Calculations on Ta5VCr2 (I4/mmm) (+4.5% biaxial strain in the (110) plane, other dimensions held) with MACE-MPA-0 (machine-learned potential) yield an E(ε) − E(0) of 84.31 meV/atom and a ⟨σ_∥⟩ (tension positive) of 16.53 GPa.

With MS0, we obtain for CaHNiP (P6₃mc, hexagonal) a V/N of 15 Å3/atom.

With PET-OMat-S (machine-learned potential), we obtain for AsBaBiMg₂ (Cm, monoclinic) (Cm atomic arrangement with 61% mixed pairs) a Voigt–Reuss–Hill shear modulus of 22.92 GPa, an E_Hill of 56.61 GPa, a largest normal-mode wavenumber at the simulation cell's Brillouin-zone center of 254.5 cm^-1, a total energy with respect to the Cm configuration with 50% unlike-atom pairs of -8.013 meV/atom, a ν_H of 0.235 and an isotropic aggregate V_P of 3.645 km s⁻¹.

With r2SCAN meta-GGA, we obtain for AsTeU (P4/nmm, tetragonal) a V/N of 26 Å3/atom. Experimentally, it has a volume of 25.36 Å³/atom (diffraction).

Calculations on AlLaSeTe (Pm, monoclinic) with WC yield a theoretical band gap E_g of 0.3 eV.

With rSCAN, we obtain for InNZr₃ (Pm3̄m, cubic) (-3% [001] uniaxial strain, lateral dimensions fixed) a theoretical band gap E_g of 0.0 eV.

With SevenNet-0 (machine-learned potential), we obtain for Pb4V3O10 (I4/mmm) (remark: without LO-TO splitting) a highest-frequency Γ mode without LO–TO splitting of 645 cm^-1.

With DD-RSH-CAM, we obtain for AlInSe₃ (Cmc2₁, orthorhombic) ((010) in-plane biaxial strain of +1.5%) a theoretical band gap E_g of 2.2 eV.

With GFN1-xTB (tight binding), we obtain for AlAs₃Ga₂ (Cmc2₁, orthorhombic) (Cmc21 atomic arrangement with 44% mixed pairs) a V/N of 23 Å3/atom.

With rev-vdW-DF2, we obtain for As₂S₃ (P1̄, triclinic) an electron band mass of 0.61 m0.

Calculations on CSi5 (R32) with DFT (PBEsol) yield a theoretical E_g (direct) of 0.930 eV.

With PET-OMAD-S (machine-learned potential), we obtain for Pd2Si (P63/mmc) a ΔE_f of -0.6 eV per atom. As measured, Pd2Si (P-62m) has a formation enthalpy of -240 kJ/mol (298 K).

Calculations on CoCuNi₄Ru₂ (C222, orthorhombic) with DFT (PBEsol) yield a mass density of 10.38 g cm⁻³, a mean nearest-neighbour distance of 2.483 Å, a unit-cell parameter a of 4.991 Å, a unit-cell parameter b of 7.138 Å, a c-axis lattice parameter of 5.024 Å and a ⟨d_NN⟩ (Ni site, 12-fold coordination) of 2.511 Å.

With r²SCAN+D3(BJ), we obtain for CuSbSn (I4mm, tetragonal) a mass density of 7.792 g cm⁻³, a mean nearest-neighbour distance of 2.822 Å, a unit-cell parameter a of 3.193 Å, a c-axis lattice parameter of 12.71 Å and a ⟨d_NN⟩ (Sn site, 13-fold coordination) of 3.263 Å.

Calculations on Cu₆InO₈ (Fm3̄m, cubic) with MACE-MPA-0 (machine-learned potential) yield a V/N of 13 Å3/atom.

Calculations on AuBiSn (P3m1, trigonal) with MACE-MPA-0 (machine-learned potential) yield a min. optical phonon freq. at Γ (imag. as negative) of 59.77 cm^-1.

Calculations on Cu₂NbTa₃W₂ (Pmm2, orthorhombic) with PBEsol+DMFT yield a max. long-lived d moment (PM state) of 0.127 Bohr magnetons, a largest equal-time local magnetic moment of any d shell of 1.742 Bohr magnetons and a quasiparticle mass renormalization of 1.022.

Calculations on GeSiO4 (I41md) (+3% biaxial strain in the (001) plane, other dimensions held) with HSE06 hybrid DFT yield a theoretical band gap E_g of 4.6 eV.

Calculations on AuPd₄Tb (F4̄3m, cubic) with SevenNet-0 (machine-learned potential) yield a min. optical phonon freq. at Γ (imag. as negative) of -31.97 cm^-1.

Calculations on La2CoAuC (P4/mmm) with optB88-vdW yield a V/N of 21 Å3/atom.

With DFT (PBEsol), we obtain for Mn₃NiPt₄ (Cmmm, orthorhombic) (+3.6% [100] uniaxial strain, lateral dimensions fixed) a net spin moment of 0.0 μ_B/atom.

With MACE-MPA-0 (machine-learned potential), we obtain for Pt7Al (Fm-3m) a bulk modulus B_0 of 251 GPa.

Calculations on HfLa₂Sn₂ (Immm, orthorhombic) with DFT (PBEsol) yield a density of states within about 0.2 eV of the Fermi energy of 0.927 states/eV per atom, a Voigt–Reuss–Hill shear modulus of 38.32 GPa, an E_Hill of 97.07 GPa, a ν_H of 0.267, an isotropic aggregate V_P of 3.892 km s⁻¹ and a polycrystalline transverse sound velocity of 2.195 km s⁻¹.

Calculations on Cl₆CsMnY (P3̄1m, trigonal) with PET-OMat-S (machine-learned potential) yield a V/N of 35 Å3/atom.

With r2SCAN meta-GGA, we obtain for AlCr₂Mn₃ (P4/mmm, tetragonal) (at a pressure of 2.5 GPa) a density of states within about 0.2 eV of the Fermi energy of 0.506 states/eV per atom.

With r2SCAN meta-GGA, we obtain for CGe₂Si₁₁ (Imm2, orthorhombic) ((100) in-plane biaxial strain of +2.4%) a density of states within about 0.4 eV of the Fermi energy of 0.046 states/eV per atom, an E(ε) − E(0) of 14.72 meV/atom and a ⟨σ_∥⟩ (tension positive) of 5.087 GPa.

Calculations on In₂O₇Si₂ (C2/m, monoclinic) (at a pressure of 10 GPa) with LC-ωPBE yield a theoretical E_g (direct) of 10.67 eV and a median photon energy hν for optical transitions of 19.57 eV.

With r2SCAN meta-GGA, we obtain for Li3N (P6/mmm) (+2% biaxial strain in the (0001) plane) a V/N of 11 Å3/atom. Experimentally, unstrained Li3N (P6/mmm) has a volume of 11.36 Å³/atom (diffraction).

With r²SCAN+D3(BJ), we obtain for S₂Te₄Zr₃ (P3m1, trigonal) a density of states within about 0.2 eV of the Fermi energy of 0.146 states/eV per atom.

Calculations on Te₆TiWZr (P3̄1m, trigonal) with DFT-LDA yield a density of states within about 0.4 eV of the Fermi energy of 0.545 states/eV per atom.

Calculations on Al₄Ni₇Pd (Pm, monoclinic) with HISS yield a theoretical band gap E_g of 0.0 eV.

With PBEsol+SOC, we obtain for MnZn₂ (P4/mmm, tetragonal) (remark: not the ground state) a density of states within about 0.2 eV of the Fermi energy of 0.770 states/eV per atom, a highest spin moment of any atom of 2.784 Bohr magnetons and a maximum on-site orbital magnetic moment (absolute value) of 0.013 Bohr magnetons.